Crystal & Symmetry & System & Method & Result & observed \\
\hline
hafnium zirconium tantalum oxide (HfZrTaO$_6$) & I4mm & - & optB88-vdW & calculated band gap E$_g$ 0.00 eV & - \\
Hf-Zn-Ga compound HfZnGa$_2$ & P4/mmm & - & DFT (LDA) & average volume per atom 15.4 Å3/atom & - \\
mercury zinc telluride (Hg$_2$ZnTe$_3$) & P-3m1 & - & DFT (r2SCAN) & electronic density of states near the Fermi level (within about 0.2 eV) 0.510 states/eV per atom & - \\
C$_6$H$_8$N$_2$O$_2$ & P2$_1$/c & - & r2SCAN+D3(BJ) & average volume per atom 8.4 Å3/atom & volume = 9.13 Å³/atom (100 K, diffraction) \\
Mn-Ir-Co-Sn compound MnIrCoSn & F-43m & uniaxial strain ∥ [110]: -1% & DFT (r2SCAN) & net magnetization 1.27 μB/atom & - \\
Fe3PtPd2Ni2 & Amm2 & +0.5% biaxial strain in the (010) plane & EAM (force field) & average volume per atom 12.6 Å3/atom & - \\
ZnMgGeSiAs$_4$ & I-4 & - & r2SCANh & calculated band gap E$_g$ 1.81 eV & - \\
ZnO2 & Pa-3 & - & DFT (r2SCAN) & median optical transition energy E$_{med}$ 10.06 eV & - \\
Zn$_4$SeTe$_2$S & Cm & uniaxial strain ∥ [001]: +0.8% & GLLB-SC & hole effective mass m$_h$* harmonically averaged over directions 0.308 m_e & - \\
SnHg$_3$Se$_2$Br$_6$ & C2/m & - & hybrid DFT (HSE06) & average volume per atom 33.3 Å3/atom & - \\
beta-HgS & F-43m & - & HSE06+D3(BJ) & calculated band gap E$_g$ 0.47 eV & HgS (F-43m): optical gap = 0.54 eV (film, absorption edge from transmission and reflection) \\
magnesium tantalum nitride (Mg$_2$TaN$_3$) & C2/m & - & DFT (PBEsol) & softest optical mode frequency at q = 0 (negative if unstable) 51.81 cm^-1 & - \\